Computed values

[GGA-PBEsol] Ga2AlP2Sb [P3m1]: mean atomic volume = 22.8 Å^3/atom
[PET-OMat-S (machine-learned potential)] NaAg2BiBrCl5 [P1]: mean atomic volume = 28.1 Å^3/atom
[rVV10] Mo2SSeTe2 [R3m]: mean atomic volume = 22.9 Å^3/atom
[OFR2] NiCu [Pm-3m]: mean atomic volume = 10.8 Å^3/atom
[r²SCAN] Au2Cu3In [P-62m]: mean atomic volume = 15.3 Å^3/atom
[LAK] Ru [Fm-3m]: mean atomic volume = 14.1 Å^3/atom; vs experimental value: Ru (P63/mmc): volume 13.57 Å³/atom (diffraction)
[GGA-PBEsol] Zn2GeSiN4 [I-42m], -1% uniaxial strain along [001]: mean atomic volume = 10.7 Å^3/atom
[GGA-PBEsol] Mg2Pb3S5 [R-3m]: mean atomic volume = 22.3 Å^3/atom
[SOGGA] HfPtNiGa [F-43m]: mean atomic volume = 14.9 Å^3/atom
[HSE] ilmenite-type calcium stannate, -3% uniaxial strain along [11-20]: mean atomic volume = 13.2 Å^3/atom; vs experimental value: unstrained CaSnO3 (R-3): volume 13.29 Å³/atom (diffraction)
[WC] TaNbSi [Fmmm]: mean atomic volume = 16.0 Å^3/atom
[r²SCAN] LaPdNiP2 [I-4m2]: mean atomic volume = 16.5 Å^3/atom